| Compound | Space group | Case | Method | Result | measured |
|---|---|---|---|---|---|
| rhombohedral RuKO3 | R-3 | biaxially strained by +4.5% in the (0001) plane | r2SCAN | lattice parameter a 5.615 Å; cell length c 16.80 Å; density ρ 4.087 g/cm^3; mean NN distance 2.113 Å; distance from ruthenium to the closest atom in its first coordination shell 1.982 Å; largest Ru–ligand distance in the first coordination shell 1.990 Å | - |
| triclinic Ti3ZrB2 | P1 | P1-ordered, unlike-pair fraction 41% | r2SCAN | N(E) within ~0.4 eV of EF 0.724 states/eV per atom; configurational energy (Cm ordering taken as zero) -1.044 meV atom⁻¹ | - |
| FrCrS2 | R-3m | - | MS2 | volume 23.4 Å3/atom | - |
| rhombohedral AuPt3Sb8 | R-3 | - | r2SCAN | N(E) within ~0.4 eV of EF 0.288 states/eV per atom | - |
| D1a Cu4Ti | - | biaxially strained by +1.5% in the (001) plane | r2SCAN | volume 12.4 Å3/atom | - |
| rhombohedral In7P2As4Sb | R3m | at 6 GPa | r2SCAN | calculated bandgap energy 0.00 eV | - |
| monoclinic C6H8N2O2 | P2_1/c | biaxially strained by -1% in the (010) plane | PET-OMAD-S+D3(BJ) (machine-learned potential) | volume 8.1 Å3/atom | unstrained C6H8N2O2 (P21/c): volume 8.64 Å³/atom (173 K, diffraction) |
| In2Al5GaTe4S4 | Cm | +3.6% biaxial strain in the (100) plane, other dimensions held | B3LYP | calculated min. direct gap 1.309 eV | - |
| tetragonal NbTlAg2O4 | I-42m | in the Na2TlNbO4 lattice | evGW@r2SCAN | calculated min. direct gap 3.876 eV | - |
| cubic BiTiBaNaO6 | F-43m | - | r2SCAN | volume 13.3 Å3/atom | - |
| tetragonal SnCaTe2 | P4/mmm | - | GLLB-SC | directionally averaged hole effective mass (harmonic mean) 0.053 m_0 | - |
| wurtzite cadmium(II) telluride | - | - | WC | volume 33.9 Å3/atom | CdTe (F-43m): volume 34.01 Å³/atom (diffraction) |